According to SCAN+rVV10, Ni<sub>2</sub>LuB<sub>2</sub>C (No. 139) has a calculated energy band gap of 0.00 eV. In experiments on it, the band gap is 0 eV (a metal, no gap).
At the revTPSS level, Ni<sub>3</sub>Hf (No. 221) (keeping the HfIr<sub>3</sub> lattice) shows a calculated energy band gap of 0.00 eV.
According to BEEF-vdW, HfPt3 (Pm-3m) (on the lattice of VPt3) has a calculated energy band gap of 0.00 eV.
According to HSE06, AgSiAs (No. 160) has a calculated energy band gap of 1.30 eV.